Calculated properties

r2SCAN gives Mn2Co3Ge (space group P-3m1) a unit-cell edge length a of 4.014 angstrom, a lattice constant c of 4.940 angstrom, a ρ of 8.655 g cm⁻³ and an average nearest-neighbor distance ⟨dNN⟩ of 2.456 angstrom.

SevenNet-l3i5 (machine-learned potential) gives Pd3CoPtNi5 (space group Pm) (+1.5% biaxial strain in the (001) plane) an elastic strain energy of 2.862 meV per atom and a mean in-plane normal stress in the tension-positive convention of 2.033 GPa.

PBEsol gives Fe6NO (space group R-3) a compression modulus of 180 GPa.

PBEsol predicts that Ag2AlGaSe4 (space group I-4) (-0.8% biaxial strain in the (001) plane) has a V/N of 24.1 A^3/atom.

Experimentally, SnO (P4/nmm) has a band gap of 0.7 eV (indirect, optical absorption). B1WC predicts that SnO (space group Pmn21) has a calculated band gap Eg of 2.22 eV.

r2SCAN gives Ba2AuN (space group R-3m) a V/N of 28.2 A^3/atom.

TASK predicts that CaAgTeF (space group P4/nmm) (+0.5% uniaxial strain along [001]) (remark: doubtful) has a hole effective mass mh* harmonically averaged over directions of 0.597 m_0.

PBEsol gives BaZrO3 (space group I4/mcm) an E_onset (α = 10 μm⁻¹) of 4.082 eV, a reflectance (589 nm) of 16.04 %, a refractive index at 589 nm of 2.336, an imaginary part of the refractive index at 589 nm of 0.000, a refractive index at 193 nm of 2.263 and an imaginary part of the refractive index at 193 nm of 1.808.

r2SCAN predicts that anhydrous copper nitroprusside (FeCuC5N6O) (+1.6% biaxial strain in the (110) plane, other dimensions held) has a magnetization M of 0.07 μ_B/atom.

HSE12s gives HgAl2Po4 (space group I-4) (+1% biaxial strain in the (001) plane) a calculated lowest direct bandgap of 0.868 eV.

SCAN predicts that Pt2In3 (space group P-3m1) has an average DOS within approximately ±0.2 eV of the Fermi level of 0.205 states/eV per atom.

HSE06 predicts that NiCu6Al7 (space group P2/m) (remark: doubtful) has an average DOS within approximately ±0.4 eV of the Fermi level of 0.171 states/eV per atom.

v2-sregTM gives Zr4Mo2C3 (space group P3m1) (on the lattice of Ta4Mo2C3) an average DOS within approximately ±0.2 eV of the Fermi level of 0.940 states/eV per atom.

r2SCAN+rVV10 predicts that Zr5SSe4Te5 (space group P3m1) has a V/N of 28.0 A^3/atom.

MACE-MPA-0 (machine-learned potential) predicts that Fe6Pd5Ni (space group Immm) has a V/N of 13.6 A^3/atom.

BLYP gives K2NiF4-type Rb2ZnF4 a me* of 0.50 m_0.

PBEsol gives Ca2PdAu3In2 (space group P3m1) (+1% biaxial strain in the (0001) plane) an average DOS within approximately ±0.2 eV of the Fermi level of 0.473 states/eV per atom, an elastic strain energy of 2.152 meV per atom and a mean in-plane normal stress in the tension-positive convention of 1.562 GPa.

MACE-MPA-0 (machine-learned potential) predicts that Sn3SSeTe (space group Cm) has a V/N of 28.6 A^3/atom.

MACE-MPA-0 (machine-learned potential) predicts that Ti3AuIn2 (space group P4/mmm) (on the lattice of Sc3AuIn2) has an elastic stiffness coefficient c11 of 26.56 GPa, an elastic stiffness coefficient c12 of 15.69 GPa, an elastic stiffness coefficient c13 of 38.62 GPa, an elastic stiffness coefficient c33 of 45.23 GPa and an elastic stiffness coefficient c44 of 22.77 GPa.

r2SCAN+D3(BJ) predicts that Al2SeSCl2 (space group Pm) (+1.2% uniaxial strain along [010]) has a hole effective mass mh* harmonically averaged over directions of 1.488 m_0, a median of the optical transition energies of 8.075 eV, an elastic strain energy of 0.782 meV per atom and a σ (uniaxial, tension positive) of 0.919 GPa.

r2SCAN+rVV10 predicts that Mn6AlGe (space group P-6m2) (remark: not the ground state) has a magnetization M of 2.51 μ_B/atom.

SevenNet-l3i5 (machine-learned potential) gives LaCoAs (space group I41md) a V/N of 20.7 A^3/atom.

HSE06 gives Si3GeC4 (space group Cm) (Cm order with 33% unlike pairs) a calculated band gap Eg of 3.05 eV.

AM05 predicts that W4Ru3Ir (space group Fmm2) has an average DOS within approximately ±0.2 eV of the Fermi level of 0.975 states/eV per atom.

r2SCAN gives Ti3Si (space group Fm-3m) a V/N of 15.5 A^3/atom.

When KAuCl4 (P21/c) is measured, the volume is 27.61 Å³/atom (diffraction). PBEsol gives KAuCl4 (space group C2/c) a V/N of 27.4 A^3/atom.

mBEEF gives InGa2TeSe2 (space group P3m1) a hole effective mass mh* harmonically averaged over directions of 0.316 m_0.

r2SCAN predicts that KPbTa2O6 (space group Fm-3m) has a formation energy from the elements of -2.63 eV atom⁻¹.

PBEsol gives CsS3I (space group R3m) a ρ of 3.252 g cm⁻³, an average nearest-neighbor distance ⟨dNN⟩ of 2.604 angstrom, a unit-cell edge length a of 7.589 angstrom, a lattice constant c of 10.93 angstrom and an I-site bond length averaged over the 3 nearest neighbours of 3.167 angstrom.

Measurements on HfN (cubic, Fm-3m) find a formation enthalpy of -373.6 kJ/mol (298 K). HSE06 predicts that HfN (space group P63/mmc) (started as P63/mmc) has a formation energy from the elements of -1.75 eV atom⁻¹.

r2SCAN predicts that TiIrGe (space group P-62m) has a ρ of 11.37 g cm⁻³, an average nearest-neighbor distance ⟨dNN⟩ of 2.540 angstrom, a unit-cell edge length a of 6.401 angstrom, a lattice constant c of 3.861 angstrom and a shortest distance between iridium and a neighbouring atom of 2.442 angstrom.

PBEsol gives CuGeNS (space group R3m) a V/N of 19.6 A^3/atom.